Compound & Space group & System & Functional & Remark & Result & experiment \\
\hline
Cu2PdSn & Pmn21 & neutral Pd-on-Cu antisite (site 2 of 2), 32-atom cell, from the pure elements & r²SCAN & - & formation energy E$_f$ -0.67 eV & - \\
Ta-Nb-Ru compound TaNb$_3$Ru$_2$ & Amm2 & - & GGA-PBEsol & doubtful: the average over energy may be far from the value at the Fermi level itself, and can even change the other way & electronic density of states near the Fermi level (within about 0.4 eV) 0.859 states/eV per atom & - \\
Co$_2$ZrSi$_2$ (cobalt zirconium silicide) & I4/mmm & W$_{Zr}$, 1-in-5 replacement & GGA-PBEsol & - & electronic density of states near the Fermi level (within about 0.4 eV) 0.576 states/eV per atom & - \\
Y-Ru-Ni compound Y$_2$RuNi & P4/mmm & (110) facet, 9.5 Å slab & LDA & doubtful: it includes the strain energy of another functional's geometry & γ$_{surf}$ 1.78 J/m^2 & - \\
scheelite-type LuVO$_4$ & I4$_1$/a & Sr$_{Lu}$, 1-in-4 replacement & HSE & - & theoretical largest E$_g$ near the Fermi energy 3.448 eV; theoretical ε(lowest unoccupied) − ε(highest occupied) 0.315 eV; total spin magnetic moment of the cell 1 μ_B; maximum local spin moment 0.301 μ_B & undoped LuVO4 (I41/amd): band gap 3.8 eV (single crystal) \\
Ti-Ag compound Ti$_3$Ag$_2$ & I4/mmm & V$_{Ti}^{×}$ (next to 8 Ti), 25-atom simulation cell, Ag-rich chemical potentials & r²SCAN & - & formation energy E$_f$ 1.86 eV & - \\
CsRbMgMnF$_6$ & Pmmm & - & mBEEF & - & net spin moment 0.50 μB/atom & - \\
Rh-Pt compound RhPt & P4/nmm & (101) facet, 10.2 Å slab & rev-vdW-DF2 & - & WF 5.48 eV & - \\
α-Zn$_3$V$_2$O$_8$ & - & - & mTASK & - & theoretical largest E$_g$ near the Fermi energy 3.476 eV; theoretical ε(lowest unoccupied) − ε(highest occupied) 3.476 eV & band gap 2.96 eV (powder, UV-vis absorption edge with integrating sphere) \\
InGaSe$_3$ (indium gallium selenide) & Cc & (010) facet, 6.0 Å slab & GGA-PBEsol & - & ionisation energy 5.77 eV & - \\
Li$_2$O (lithium oxide) & P4$_2$/mnm & (001) facet, 4.6 Å slab & mTASK & - & ionisation energy 4.51 eV & - \\
RuRh2Pt & P4mm & (110) surface, 5.7 Å film & LDA & - & WF 5.23 eV & - \\